Simulation summary

Formula & Space group & Case & Functional & Remark & Result & measured \\
\hline
RaAuSeF & No. 129 & - & EV93 & doubtful & average ε$_∞$ 6.859; directionally averaged long-wavelength refractive index 2.619 & - \\
Ba3Sc4O9 & R-3 & - & mBEEF & doubtful & electron effective mass 0.95 m0 & - \\
chalcopyrite CuGaS2 & I-42d & - & DFT (LDA) & - & atomic volume 17.7 Å^3/atom & volume 18.72 Å³/atom (diffraction) \\
Ba$_2$AuP & No. 225 & - & DFT-PBEsol & doubtful & average ε$_∞$ 20.10; directionally averaged long-wavelength refractive index 4.483 & - \\
Ca$_2$Ni$_3$Sn & No. 166 & - & DFT-r2SCAN & - & E$_{form}$ -0.25 eV per atom & - \\
TaHfMo$_2$P$_4$ & No. 38 & with the lattice vectors of TaNbMo$_2$P$_4$ & DFT-PBEsol & - & total EPC strength λ 0.169; electron mean free path (EMFP) at room temperature 12.03 nm & - \\
La$_2$AuAg$_3$ & No. 25 & under 2 GPa pressure & DFT-r2SCAN & - & atomic volume 23.8 Å^3/atom & - \\
LaPt2Al2B & P4/mmm & - & DFT (LDA) & - & electronic DOS in a window of about ±0.2 eV centered on the Fermi energy 0.574 states/eV per atom & - \\
CdGaSbTe & No. 160 & (0001) in-plane biaxial strain of +2.25%, no out-of-plane cell relaxation & DFT-PBEsol & - & wavenumber of the lowest-lying optical phonon at the Brillouin zone centre (negative if imaginary) 34.60 1/cm & - \\
Ti$_4$AuC$_2$S & No. 187 & with the lattice vectors of V$_4$AuC$_2$S & DFT-PBEsol & - & electronic DOS in a window of about ±0.2 eV centered on the Fermi energy 0.563 states/eV per atom & - \\
Mg$_4$SnSiO$_8$ & No. 82 & - & MACE-MPA-0 (machine-learned potential) & - & atomic volume 12.9 Å^3/atom & - \\
Zr3Rh2In3 & P-62m & - & PET-OMAD-S (machine-learned potential) & - & Voigt–Reuss–Hill shear modulus 58.60 GPa; VRH Young's modulus 151.4 GPa; C$_{11}$ 201.4 GPa; C$_{12}$ 89.67 GPa; C$_{13}$ 88.97 GPa; C$_{33}$ 159.2 GPa & - \\